Computed values

1. lithium niobium vanadium fluoride Li2NbVF6 (space group R3, rhombohedral): DFT-PBEsol (remark: doubtful) average volume per atom 10.2 Å^3/atom
2. Ga2SeS (space group P3m1), sheet, 1 layer: PBE+D3(BJ) avg. NN distance rNN 2.420 Å, distance between the outermost atomic planes 4.750 Å, unit cell dimension a 3.692 Å
3. cadmium zinc oxide CdZnO2 (space group P3m1, trigonal), neutral Li interstitial (Li_i), 36-atom cell, from the pure elements: MACE-MPA-0 (machine-learned potential) formation enthalpy -1.38 eV
4. CuPt-ordered InGaAs2 (space group R3m): DFT-HSE06 computed energy band gap 0.48 eV; vs experimental value: Ga0.5In0.5As (alloy, F-43m): band gap = 0.75 eV
5. SnGeS2Se2 (space group Pm, monoclinic): r2SCAN+rVV10 hole conductivity effective mass (directional harmonic mean) 0.555 m_e
6. ZnCd3Te4 (space group Pm-3m): DFT-r2SCAN N(E) within ~0.4 eV of EF 0.317 states/eV per atom
7. cadmium chloride (CdCl2) (space group R-3m, rhombohedral), 2D slab, 3 layers: rev-vdW-DF2 electron affinity 4.59 eV
8. zinc-blende copper(I) chloride (110) surface, 7.5 Å film: DFT-r2SCAN E_surf 0.07 J/m^2
9. lithium arsenate (Li3AsO4) (space group Pmn21, orthorhombic): LAK (remark: doubtful: it includes the strain energy of another functional's geometry) formation enthalpy -2.18 eV per atom; vs experimental value: formation enthalpy = -1702 kJ/mol, or -2.205 eV/atom (298 K, Barin's thermochemical tables)
10. magnesium zinc mercury oxide Mg3Zn2HgO6 (space group C2, monoclinic), N replacing O (N_O) (site 2 of 3), 1 in 18: PBE+D3 net magnetic moment of the simulation cell (spin only) 1 Bohr magnetons, maximum site-projected spin moment 0.692 Bohr magnetons
11. TiPBr (space group P3m1): r2SCAN+D3(BJ)-ATM average volume per atom 22.1 Å^3/atom
12. niningerite (magnesium sulfide), (110) face, 7.3 Å film: DFT-PBEsol E_surf 0.97 J/m^2
13. Al3PN2 (space group Cmc21, orthorhombic): DFT-PBE unit cell dimension a 10.21 Å, length of lattice vector b 5.811 Å, unit cell dimension c 5.384 Å, mass per unit volume 2.909 g/cm^3, avg. NN distance rNN 1.998 Å, smallest interatomic separation 1.923 Å
14. Li-Ca compound LiCa (space group P4/mmm, tetragonal): DFT-PBEsol mass per unit volume 1.276 g/cm^3, avg. NN distance rNN 3.413 Å, mean nearest-neighbour (NN) distance of calcium for a coordination number of 12 3.588 Å, mean nearest-neighbour (NN) distance of lithium for a coordination number of 12 3.588 Å
15. tin dioxide (SnO2), P replacing O (P_O) in a sheet, 12.5% P: DFT-r2SCAN (remark: doubtful: the cells may be in different spin or electronic states, so their differences needn't come from the stated change) mean distance between the dopant and its 3 nearest neighbours 2.607 Å
16. Ge2SeTe (space group Cm, monoclinic): DFT-PBEsol formation enthalpy -0.17 eV per atom
17. MoWS2Se2 (space group Pm, monoclinic): rev-vdW-DF2 bulk modulus B0 53 GPa
18. Hg2PBr (space group R3m): DFT (LDA) formation enthalpy -0.15 eV per atom
19. SiSn (110) surface (space group F-43m, cubic), 12.7 Å film, hydrogen-capped: HSE06@PBE electron affinity 3.25 eV
20. hafnium titanium sulfide Hf2TiS6 (space group C2/m, monoclinic), 2D slab, 2 layers: DFT-HSE06 electron affinity 5.30 eV
21. Ga5PAs2Sb2 (space group Cm, monoclinic), neutral Ga vacancy (V_Ga) (site 2 of 5), 30-atom cell: DFT-PBEsol mean radial displacement of the defect's first coordination shell (positive outward) -0.487 Å, displacement d_max of the most displaced host atom 2.020 Å
22. Al6SiGe (space group P-6m2, hexagonal): DFT-r2SCAN N(E) within ~0.4 eV of EF 0.417 states/eV per atom
23. tellurium (Te) (space group P3121, trigonal), (0001) face, 8.0 Å film: DFT-r2SCAN avg. NN distance rNN 2.657 Å, film thickness (nucleus to nucleus) 5.167 Å, smallest interatomic separation 2.657 Å
24. vanadium dioxide (VO2) (space group Pnma, orthorhombic), (010) face, 3.9 Å film: DFT-PBE E_surf 0.28 J/m^2